Calculated properties

PET-MAD-S 1.6 (machine-learned potential) run on MgScS2I [I-4m2] finished: atomic volume = 26.8 Å^3/atom
PET-OMAD-S+D3(BJ) (machine-learned potential) run on monoclinic BiSbS₃ [P2₁/m, no. 11] finished: atomic volume = 23.3 Å^3/atom
LDA run on orthorhombic RuCuAl₁₂ [Amm2, no. 38], at 10 GPa finished: atomic volume = 14.1 Å^3/atom
PBEsol run on monoclinic TaMo₅ [P2/m, no. 10] finished: atomic volume = 15.7 Å^3/atom
MACE-MPA-0 (machine-learned potential) run on rhombohedral MgSnAs₂ [R3m, no. 160], [0001] axis strained uniaxially by +3% finished: atomic volume = 29.2 Å^3/atom
PET-MAD-S 1.6+D3(BJ) (machine-learned potential) run on ScGaO3 [R3c], +2% biaxial strain in the (0001) plane finished: atomic volume = 10.8 Å^3/atom
PBEsol run on calcite-type TiBO₃ finished: atomic volume = 9.3 Å^3/atom; vs lab value: volume = 9.42 Å³/atom (diffraction)
r²SCAN+D3(BJ) run on beta-Hg₂MoO₄, [001] axis strained uniaxially by +2.4% finished: atomic volume = 17.7 Å^3/atom
PBE+SOC run on simple cubic Bi, at 2 GPa finished: atomic volume = 34.5 Å^3/atom; vs lab value: Bi (R-3m) at ambient pressure: volume = 35.39 Å³/atom (diffraction)
LDA run on trigonal Al₆PAs₂Sb₃ [P3m1, no. 156] finished: atomic volume = 24.9 Å^3/atom
PBEsol run on HfNbSi2C4 [P3m1], +1.5% uniaxial strain along [0001] finished: atomic volume = 12.7 Å^3/atom
PBEsol run on Ba2ZrPbO6 [Fm-3m] finished: atomic volume = 15.1 Å^3/atom
PBE+D3(BJ)-ATM run on trigonal ZrTiS₂Se₂ [P3m1, no. 156], -4.5% (0001) biaxial strain finished: atomic volume = 20.0 Å^3/atom
r2SCAN run on β-TaNO [P21/c], -3.6% uniaxial strain along [001] finished: atomic volume = 10.5 Å^3/atom; vs lab value: unstrained TaNO (P21/c): volume = 10.76 Å³/atom (diffraction)
r2SCAN run on InAl2GaAs3Sb [P1], P1 order with 54% unlike pairs finished: atomic volume = 25.7 Å^3/atom
r2SCAN run on trigonal TiSi₃C₄ [P3m1, no. 156] finished: atomic volume = 11.0 Å^3/atom
SevenNet-l3i5 (machine-learned potential) run on tetragonal TiNiSi₂ [P4/mmm, no. 123], +0.75% (010) biaxial strain finished: atomic volume = 13.0 Å^3/atom
LDA run on hexagonal close-packed Y, [112̄0] axis strained uniaxially by +1.5% finished: atomic volume = 30.3 Å^3/atom; vs lab value: unstrained Y (P63/mmc): volume = 33.01 Å³/atom (diffraction)
PET-OMat-S+D3(BJ) (machine-learned potential) run on rhombohedral Rb₂O₆IBr [R3m, no. 160] finished: atomic volume = 18.6 Å^3/atom
MS2 run on tetragonal HfTiSi₂O₈ [I4̄m2, no. 119] finished: atomic volume = 10.2 Å^3/atom
PET-OMat-S (machine-learned potential) run on NaI [Fm-3m], +2.4% biaxial strain in the (110) plane finished: atomic volume = 36.0 Å^3/atom; vs lab value: unstrained NaI (Fm-3m): volume = 33.90 Å³/atom (diffraction)
r2SCAN run on tetragonal Ba₃Sn₂ [P4₃2₁2, no. 96], [001] axis strained uniaxially by -1.5% finished: atomic volume = 39.9 Å^3/atom
PBE run on tetragonal ordered SnS₀.₅Te₀.₅ [P4/mmm, no. 123] finished: atomic volume = 29.3 Å^3/atom
PBE+D3 run on tetragonal Ba₂HgZnO₄ [P4/mmm, no. 123], +1% (001) biaxial strain finished: atomic volume = 19.2 Å^3/atom
LDA run on orthorhombic Ta₂NbC₃ [Immm, no. 71] finished: atomic volume = 10.8 Å^3/atom
GFN1-xTB (tight binding) run on InGa4AlP6 [R3], +1% biaxial strain in the (0001) plane finished: atomic volume = 23.0 Å^3/atom
PBEsol run on hexagonal PrRu₃B₂ [P6/mmm, no. 191] finished: atomic volume = 12.8 Å^3/atom; vs lab value: volume = 13.32 Å³/atom (diffraction)
PBEsol run on CoNi3Si4 [R3] finished: atomic volume = 10.9 Å^3/atom
PBE run on trigonal CdZn₅S₆ [P3m1, no. 156], +3% (0001) biaxial strain finished: atomic volume = 22.0 Å^3/atom
PET-OMat-S (machine-learned potential) run on trigonal YScAl₂O₆ [P3̄m1, no. 164] finished: atomic volume = 11.3 Å^3/atom
PBE run on orthorhombic Fe₅Co₃ [Cmmm, no. 65], +0.75% (001) biaxial strain finished: atomic volume = 11.6 Å^3/atom
PBE run on rhombohedral Nd₃NiAu₅ [R3̄, no. 148] finished: atomic volume = 22.4 Å^3/atom